First-principles data

PBEsol gives a (01-15)-oriented Hf2Zr5B4N4 surface [R-3m, No. 166] a surface energy of 2.56 J/m².

r2SCAN predicts that SrSn3Nb8O24 [C2, No. 5] has a density of 5.57 g/cm³, an energy above competing phases of 10 meV/atom and a cohesive energy of 6.36 eV/atom.

r2SCAN gives LuSn2NbO6 [R3, No. 146] an electronic permittivity by r2SCAN of 4.62.

r2SCAN+rVV10 gives In3Al3SiS8 [P4222] a formation energy of -0.94 eV per atom.

DD-RSH-CAM with spin-orbit coupling predicts that Cu6P2Se5S3 [Pm] has a calculated excess of the least direct gap over the band gap by DD-RSH-CAM of 0.15 eV.

r2SCAN gives MoPd2 [Immm, No. 71] a formation energy of -0.08 eV per atom.

r2SCAN predicts that Sc3Mn18Sn19 [P6/mmm] has a volume of 19.8 Å³ per atom.

PBEsol predicts that HfMo7N12 [Cm, No. 8] has a bulk modulus of 239 GPa.

r2SCAN+U+rVV10 predicts that a neutral O vacancy in Sm2CoHfO6 [P21/c] (O-rich) has a formation energy of 6.65 eV.

r2SCAN predicts that ordered KBaZr0.5Ti0.5TaO6 [R-3m, No. 166] has a formation energy of -3.21 eV per atom.

r2SCAN predicts that a (1 1 0)-oriented rutile HfO2 surface has an adsorption energy of whole H2 in r2SCAN of -0.25 eV.

r2SCAN+rVV10 gives Sr7Pt4Ag2Sb6Cl2 [R-3m, No. 166] a mean surface energy of the equilibrium shape of 0.42 J/m², a share of the equilibrium shape on its main form of face of 68 %, a flatness of the equilibrium shape of 3.93, an elongation of the equilibrium shape of 1, a sphericity of the equilibrium shape of 0.66 and a formation energy of a 5 nm particle of -1.117 eV per atom.

r2SCAN+rVV10 predicts that a neutral missing oxygen atom in Sn(NO3)4 [P21/c, No. 14] (O-rich limit) has a formation energy of 0.90 eV.

r2SCAN gives CsNb30C15O6 [C2/m, No. 12] a formation energy of -0.95 eV per atom.

r2SCAN+rVV10 gives the (211) surface of V3Ru8Al3Sn2 [Pm-3m] a work function of 4.52 eV.

r2SCAN, against HSE06's band edges gives a sodium substitutional on calcium in ordered CaHf0.25Zr0.75S3 [R3, No. 146] a defect's donor level, below the conduction-band bottom of 2.40 eV, a defect's acceptor level, above the valence-band top of 0.59 eV and a defect's deepest level, from the nearer band edge of 0.59 eV.

r2SCAN+rVV10 gives a (0 0 1)-oriented ordered NbPtIn0.75Ga0.25 surface [Pmm2, No. 25] a surface energy of 1.81 J/m².

r2SCAN+rVV10 predicts that a (2 0 -1)-oriented SnCl4 surface [P21/c, No. 14] has a surface energy of 0.11 J/m².

r2SCANh gives Lu4Ta12O35S [P1, No. 1] a calculated band gap of 3.28 eV.

r2SCAN predicts that BaRuO3 [Cmcm, No. 63] has a density of 6.83 g/cm³, an energy above competing phases of 141 meV/atom and a cohesive energy of 5.28 eV/atom.

r2SCAN predicts that Lu4Ni3Si2PI [P-6m2, No. 187] has a shear modulus of 37 GPa and a Young's modulus of 98 GPa.

r2SCAN gives tetragonal YOF [P4/nmm, No. 129] a calculated least direct gap of 5.83 eV. When YOF (R-3m) is measured, the band gap is 7.2 eV (powder).

r2SCAN predicts that La2NiCu2 [Cmcm] has a formation energy of -0.21 eV per atom.

r2SCAN+U gives La3Bi5O12 [P1] a calculated band gap of 2.94 eV.

r2SCAN gives Ca15LaHf15AsO48 [P1, No. 1] a hole self-trapping energy of 1.11 eV and a depth of the self-trapped hole's level of 2.40 eV.

HSE06 gives Zr2GeSeS4 [P21/m] a formation energy of -1.37 eV per atom.

r2SCAN+U gives Ba16AcCu7TaTe7O48 [P4/m, No. 83] a density of 6.93 g/cm³ and an energy above competing phases of 39 meV/atom.

r2SCAN+rVV10 predicts that a (0 1 0)-oriented PaOI3 surface [Cmcm, No. 63] has a surface energy of 0.11 J/m².

r2SCAN predicts that interstitial hydrogen in Ba3FeSi2O8 [C2/m, No. 12] has a volume that one added H atom takes up of 5.0 Å³ and a change of the cell's net moment with one H atom added of 0.11 μB.

r2SCAN predicts that the (001) surface of NaCa12Sn4SbTe18 [Cm] has a surface energy of 0.31 J/m².

r2SCAN+rVV10 gives the (120) surface of FeSb8(BF4)7F36 [Pm] (remark: perhaps lowered by a distortion) a surface energy of 0.13 J/m².

r2SCAN gives a (3 1 -2)-oriented Ni5Zn3GaAs surface [Cm, No. 8] an adsorption energy of whole H2 in r2SCAN of -0.17 eV.